First-principles data

Na3AlSb2 in Ibam by r2SCAN+rVV10 => mean atomic volume 27.5 Å³/atom
Li4SrTeS2 in R-3m by HSE => mean atomic volume 21.0 Å³/atom
Nd4As5Te3 in Pm by r2SCAN+rVV10 => mean atomic volume 26.1 Å³/atom
YCuSi in P63/mmc by LDA => mean atomic volume 17.5 Å³/atom; vs expt.: volume = 18.49 Å³/atom (diffraction)
CaC2 in Immm by GGA-PBE => mean atomic volume 10.7 Å³/atom; vs expt.: CaC2 (P-1): volume = 16.32 Å³/atom (diffraction)
Na6Li2Hg in P4/nmm by r²SCAN => mean atomic volume 30.3 Å³/atom
Li2Ga2Te3S in C2 by r²SCAN => mean atomic volume 27.2 Å³/atom
Ca2Pb in P63/mmc by r2SCAN+rVV10 => mean atomic volume 30.4 Å³/atom
Cs3TaS4 in I-43m by r2SCAN+rVV10 => mean atomic volume 36.2 Å³/atom; vs expt.: Cs3TaS4 (Pnma): volume = 35.46 Å³/atom (153 K, diffraction)
LiReIr4Zn2 in P-6m2 by r²SCAN => mean atomic volume 13.9 Å³/atom
Cs2KSc3Hf2S10 in C2/m by r2SCAN+rVV10 => mean atomic volume 26.5 Å³/atom
Rb2HfCl6 in P-3m1 by r2SCAN+rVV10 => mean atomic volume 27.6 Å³/atom
KNa2Bi3 in P4/mmm by r2SCAN+rVV10 => mean atomic volume 29.4 Å³/atom
TaO2F in P-4m2 by HSE => mean atomic volume 14.8 Å³/atom
CaMg5SbAs3 in P3m1 by r²SCAN => mean atomic volume 23.5 Å³/atom
VO(OH)2 in Pmc21 by r2SCAN+rVV10 => mean atomic volume 8.3 Å³/atom